Computed values

r²SCAN gives Cu2In5Sn (P4mm, #99) a formation enthalpy of 0.08 eV/atom.

PET-OMat-S (machine-learned potential) gives Fe4Co2AgAu (Pmmm, #47) (SL with (m, n) = (1, 1)) a formation enthalpy of 0.15 eV/atom.

optB88-vdW gives In2AlGaSb2As2 (Pc) (2 + 2 superlattice) (remark: doubtful: it includes the strain energy of another functional's geometry) a formation enthalpy of -0.22 eV/atom.

SCAN predicts that Nb2Mo4IrPt (Pm, #6) (remark: doubtful: it includes the strain energy of another functional's geometry) has a formation enthalpy of -0.30 eV/atom.

PBEsol predicts that NbSF2 (P4/mmm) has a formation enthalpy of -2.06 eV/atom.

PBEsol predicts that HgGeO3 (R-3c, #167) has a formation enthalpy of -1.09 eV/atom.

MACE-MPA-0 (machine-learned potential) gives CoNiSi2Ge2 (R3m, #160) (SL with (m, n) = (2, 2)) a formation enthalpy of -0.29 eV/atom.

PBEsol predicts that ordered RbLiSe0.5S0.5 (P4mm, #99) (SL with (m, n) = (1, 1)) has a formation enthalpy of -1.21 eV/atom.

SCAN gives Li2VSe2 (Fmm2, #42) (remark: doubtful: it includes the strain energy of another functional's geometry) a formation enthalpy of -0.97 eV/atom.

PBE predicts that CeCuZnP2 (P3m1, #156) has a formation enthalpy of -0.75 eV/atom.

MACE-MPA-0+D3(BJ) (machine-learned potential) gives Li2SrNb2O7 (I4/mmm, #139) a formation enthalpy of -2.81 eV/atom.

Experimentally, CsCl (Pm-3m) has a formation enthalpy of -442.9 kJ/mol (compiled standard enthalpy). PBE predicts that rock-salt CsCl (Fm-3m) has a formation enthalpy of -2.03 eV/atom.

PBE gives SrMnO3 (P63/mmc, #194) a formation enthalpy of -2.24 eV/atom.

PBE+D3 gives an ultrathin sheet of GaS (remark: doubtful: it includes the strain energy of another functional's geometry) a formation enthalpy of -0.68 eV/atom.

PBEsol gives ordered Cs0.5Rb0.5O (Pmmn, #59) (SL with (m, n) = (3, 3)) a formation enthalpy of -1.11 eV/atom.

PBE gives PbP (P-3m1, #164) a formation enthalpy of 0.05 eV/atom.

optB86b-vdW gives ordered Hf0.5Ti0.5Ge (Amm2, #38) a formation enthalpy of -0.50 eV/atom.

PBE+D3(BJ) predicts that In2Ga2SbAs3 (R3m) (remark: doubtful: it includes the strain energy of another functional's geometry) has a formation enthalpy of -0.13 eV/atom.

MACE-MPA-0 (machine-learned potential) predicts that Pd2Fe2CoPtNi2 (Pmmm, #47) (SL with (m, n) = (2, 2)) has a formation enthalpy of -0.08 eV/atom.

MACE-MPA-0 (machine-learned potential) predicts that Ni7Sn2Si2 (P3m1, #156) (SL with (m, n) = (4, 4)) has a formation enthalpy of -0.26 eV/atom.

PBE+D3 gives ordered Ba0.5Sr0.5O2 (P4/mmm, #123) (SL with (m, n) = (1, 1)) a formation enthalpy of -2.04 eV/atom.

LDA gives InNaO (P4/mmm, #123) (remark: doubtful: it includes the strain energy of another functional's geometry) a formation enthalpy of -1.06 eV/atom.

PET-OMat-S (machine-learned potential) gives ordered AgGaSe0.5S0.5Te (P3m1, #156) (SL with (m, n) = (1, 1)) a formation enthalpy of -0.14 eV/atom.

PET-OMAD-S (machine-learned potential) predicts that ordered K2AgAs0.5P0.5 (Amm2, #38) (SL with (m, n) = (1, 1)) has a formation enthalpy of -0.35 eV/atom.